ωB97X gives AgBS2 [C2/c] a theoretical direct band gap of 7.722 eV.
r²SCAN gives CdSbS2Br [C2/m] a crystal density of 4.969 g/cm^3, an average nearest-neighbour interatomic distance of 2.602 Å, a lattice parameter along the a axis of 13.07 Å, a length of lattice vector b of 3.942 Å, a length of lattice vector c of 9.818 Å and an angle β between the conventional lattice vectors a and c of 91.62 °. In the lab, CdSbS2Br (C2/m) shows a = 12.938 Å (293.15 K, X-ray diffraction, on the paper's own axes).
rVV10 gives Cd2TiSe2S2 [Fmm2] (remark: doubtful: it includes the strain energy of another functional's geometry) a ΔHf of -0.8 eV/atom.
HSE06+D3(BJ) gives AlClBr2 [P1] a ΔHf of -1.5 eV/atom.
HSE12s gives the Mg-Rh-Ag compound Mg4RhAg [P4/mmm] (remark: without LO-TO splitting) a highest optical phonon frequency at Γ of 342 cm⁻¹.
r²SCAN gives BiFeB2O6 [R-3] (same cell size and shape as YFeB2O6) a max. atomic spin moment ms of 4.096 μ_B.
SevenNet-l3i5 (machine-learned potential) predicts that LiBiTi2O6 [Pmm2] has a ΔHf of -2.5 eV/atom.
TM predicts that SiSn [P-6m2] (under biaxial strain of -1% in the (0001) plane) has a strain energy of 3.171 meV atom⁻¹ and an average in-plane normal stress (+ tensile, − compressive) of -1.631 GPa.
HSE12 predicts that Mg2ScCu3 [P4/mmm] (on the lattice of Mg2ScPd3) has a DOS within ~0.2 eV of EF of 0.318 states/eV per atom.
GGA-PBEsol gives the Ti-Mo compound TiMo3 [P4/nmm] (remark: doubtful) a DOS within ~0.2 eV of EF of 0.658 states/eV per atom.
MACE-MPA-0+D3(BJ) (machine-learned potential) gives MgNbVO2F8 [Cm] (under uniaxial strain of +3.6% in the [100] direction) a lowest q = 0 optical phonon frequency ν_opt (minus sign if imaginary) of 55.91 cm⁻¹.
PBEsol+D4 gives cesium rubidium silver sulfide (CsRbAg2S2) [P4mm] a Debye temperature from elastic constants of 186.0 K.
HSE gives the Zr-W-Pt compound Zr6WPt [I4/mmm] (at 4.5 gigapascals) (remark: without LO-TO splitting) a highest optical phonon frequency at Γ of 217 cm⁻¹.
r²SCAN gives the W-Pd compound WPd4 [I4/mmm] (remark: without LO-TO splitting) a highest optical phonon frequency at Γ of 204 cm⁻¹.
PET-OMat-S+D3(BJ) (machine-learned potential) predicts that TiSi4C5 [R3m] has a B0 of 202 GPa.
HSE predicts that Au2SiS3 [Cmc21] has a theoretical band-gap energy of 2.2 eV.
r²SCAN predicts that the Zr-Ta compound ZrTa2 [Fd-3m] has a lattice parameter along the a axis of 7.851 Å, a crystal density of 12.44 g/cm^3 and an average nearest-neighbour interatomic distance of 2.936 Å.
rVV10 predicts that Zr2Pt2Se7Te [P3m1] (under uniaxial strain of +0.5% in the [1-100] direction) has a lowest q = 0 optical phonon frequency ν_opt (minus sign if imaginary) of 19.89 cm⁻¹.
r²SCAN predicts that strontium calcium silver antimonide (SrCaAgSb) [F-43m] has a lowest q = 0 optical phonon frequency ν_opt (minus sign if imaginary) of 63.36 cm⁻¹.
MACE-MPA-0 (machine-learned potential) gives lonsdaleite-type Sn (under biaxial strain of -1.5% in the (0001) plane, other dimensions fixed) (remark: without LO-TO splitting) a highest optical phonon frequency at Γ of 171 cm⁻¹. Measurements on unstrained Sn (beta-Sn, body-centred tetragonal, I41/amd) find a highest zone-centre phonon of 125.1 cm⁻¹ (300 K, Raman scattering).
PET-MAD-S 1.6 (machine-learned potential) predicts that Pt3Mg [Pm-3m] has a lowest q = 0 optical phonon frequency ν_opt (minus sign if imaginary) of 113.4 cm⁻¹.
HSE predicts that CaTlSeBr [R3m] has a theoretical band-gap energy of 3.0 eV.
rigid-ion Morse (force field) predicts that barium magnesium oxide (BaMgO2) [P3121] has an average volume per atom of 17 Å³ per atom.
SevenNet-l3i5 (machine-learned potential) predicts that the Zn-In-Ga compound Zn2InGa [P4/mmm] (remark: without LO-TO splitting) has a highest optical phonon frequency at Γ of 110 cm⁻¹.